First-principles data

copper indium gallium selenide (Cu2InGaSe4) [I-4]
functional: GGA-PBE
volume: 25 Å³/atom

SnSi2O6 [C222], 4 GPa
functional: GGA-PBE
electron effective mass: 0.63 m_e

Cu2SnBi [P-6m2]
functional: GGA-PBE
lowest optical phonon at the zone centre (negative if imaginary): 77.83 cm⁻¹

ordered Sc0.5In0.5N [P3m1]
functional: GGA-PBE
remark: without LO-TO splitting
highest zone-center phonon: 548 cm-1

TaSbO5 [Pm]
functional: DFT-LDA
hole mass (harmonic mean over directions): 1.964 m_e
shear modulus (Hill average): 69.78 GPa
Young's modulus (Hill average): 186.4 GPa
Poisson's ratio (Hill average): 0.336
longitudinal speed of sound in a polycrystal: 6.487 km/s
transverse speed of sound in a polycrystal: 3.225 km/s

bismuth arsenide [R3m], same cell size and shape as SbAs
functional: HSEsol
computed band gap: 0.0 eV

AgCrS2 [R3m], -1.5% biaxial strain in the (0001) plane
functional: GGA-PBEsol
lattice constant a: 3.423 Å
lattice constant c: 20.23 Å
density: 5.436 g/cm³
mean distance to the nearest neighbour: 2.365 Å
shortest distance from S to its first shell of neighbours: 2.341 Å
longest distance from S to its first shell of neighbours: 2.644 Å
measured: unstrained AgCrS2 (R3m): a = 3.488, c = 20.414 Å (4 K, diffraction)

lithium bismuth lead oxide (LiBiPb2O6) [R3], (0001) plane strained biaxially by -1.5%
functional: vdW-DF-C09
volume: 14 Å³/atom

ordered Ta1.5Nb0.5O5 [Pm]
functional: SevenNet-l3i5 (machine-learned potential)
volume: 18 Å³/atom

SnRuAs2 [R3m], at 0.5 GPa
functional: TPSS
density of states within about 0.2 eV of the Fermi level: 0.614 states/eV per atom
mean Fermi velocity: 4.670 10⁵ m/s

ordered Si0.5Ge0.5 [P3m1]
functional: SevenNet-l3i5 (machine-learned potential)
bulk modulus: 78 GPa

SnGe2N4 [Imma], (001) plane strained biaxially by -0.75%
functional: HSE06@PBE
computed band gap: 1.7 eV

spinel CdCr2S4 [Fd-3m], spins ferromagnetic
functional: GGA-PBEsol
largest spin moment on one atom: 2.659 μB
measured: CdCr2S4 (normal cubic spinel, Fd-3m): ordered moment 3 μB (single crystal, for Cr, 2 K, SQUID magnetometry)

lithium nickel zirconium oxide (Li2NiZrO4) [C2/m], under uniaxial strain of -2.4% in the [010] direction
functional: GGA-PBE
hole mass (harmonic mean over directions): 1.422 m_e
largest spin moment on one atom: 1.513 μB
energy relative to the unstrained cell: 4.986 meV/atom
uniaxial stress, positive in tension: -6.418 GPa

rock-salt GaN [Fm-3m], -3% biaxial strain in the (001) plane
functional: GGA-PBE
energy relative to the unstrained cell: 20.07 meV/atom
mean in-plane stress, positive in tension: -11.67 GPa

4H-germanium, 1.5 GPa
functional: GGA-PBE
volume: 23 Å³/atom
measured: Ge (Fd-3m) at ambient pressure: volume 22.64 Å³/atom (298 K, diffraction)